Calculated properties

compound & symmetry & case & theory & remark & atomic volume [Å^3/atom] & observed \\
\hline
Ta$_{5}$Mn$_{4}$Fe & P4/mmm, #123 & under an applied pressure of 16 GPa & r2SCAN meta-GGA & - & 13.4 & - \\
Al2SbP & I-42d & at 2 GPa & DFT (PBEsol) & - & 24.9 & - \\
LiCa$_{5}$Cd$_{5}$Sn & Imm2, #44 & - & DFT (PBEsol) & - & 25.4 & - \\
MnCo2Ga3 & P4/mmm & - & DFT (PBEsol) & - & 11.9 & - \\
KScSe$_{2}$ & P4/mbm, #127 & - & SevenNet-0 (machine-learned potential) & - & 29.7 & - \\
Cd$_{2}$Pb & Fm$\bar{3}$m, #225 & - & DFT (PBEsol) & - & 27.9 & - \\
C$_{2}$Cl$_{4}$N$_{3}$P & Cmcm, #63 & +1.5% biaxial strain parallel to (010) & DFT-LDA & - & 18.1 & - \\
MoMnCu$_{6}$ & P$\bar{6}$m2, #187 & - & r2SCAN meta-GGA & not the ground state & 12.6 & - \\
ScInCr$_{2}$O$_{8}$ & P$\bar{3}$m1, #164 & - & SevenNet-l3i5 (machine-learned potential) & - & 17.3 & - \\
Ti6AlGaN2 & Amm2 & - & DFT (PBEsol) & - & 13.4 & - \\
YGe$_{2}$ & I4$_{1}$/amd, #141 & -1% biaxial strain parallel to (001) & DFT (PBEsol) & - & 20.8 & - \\
Fe$_{4}$PtPd & F$\bar{4}$3m, #216 & ε_[001] = -1%, uniaxial & EAM (force field) & - & 12.5 & - \\
L12 Pt$_{3}$Ag & - & ε_[110] = -0.5%, uniaxial & PET-OMAD-S (machine-learned potential) & - & 15.2 & unstrained Pt3Ag (Pm-3m): volume = 14.83 Å³/atom (diffraction) \\
HfRuGe & P$\bar{6}$m2, #187 & - & HSE06 hybrid DFT & - & 16.5 & - \\
molybdenum trichloride & Pm$\bar{3}$m, #221 & under an applied pressure of 1.5 GPa & PET-OMAD-S (machine-learned potential) & - & 25.7 & MoCl3 (C2/c) at ambient pressure: volume = 22.32 Å³/atom (diffraction) \\
Pb$_{4}$SnS$_{4}$Te & I4mm, #107 & ε_[100] = +0.5%, uniaxial & DFT (PBEsol) & - & 27.7 & - \\
PtV$_{2}$Ge$_{4}$ & R$\bar{3}$m, #166 & - & HISS & doubtful & 17.6 & - \\
NaRhSe$_{2}$ & R$\bar{3}$m, #166 & - & r2SCAN meta-GGA & - & 20.3 & - \\
La2FeHgO6 & R-3 & - & PET-OMat-S (machine-learned potential) & - & 14.1 & - \\
Al4Se3S & P3m1 & - & rev-vdW-DF2 & - & 24.2 & - \\
ThTlLiSe$_{3}$ & Cmcm, #63 & - & r2SCAN meta-GGA & - & 28.6 & - \\
strontium iodide & P6$_{3}$/mmc, #194 & - & DFT (PBEsol) & - & 36.4 & SrI2 (Pbca): volume = 41.18 Å³/atom (diffraction) \\
SbBSe & R$\bar{3}$m, #166 & - & r²SCAN+rVV10 & - & 19.1 & - \\
PdPtSi$_{2}$ & Pmc2$_{1}$, #26 & - & rVV10 & - & 15.7 & - \\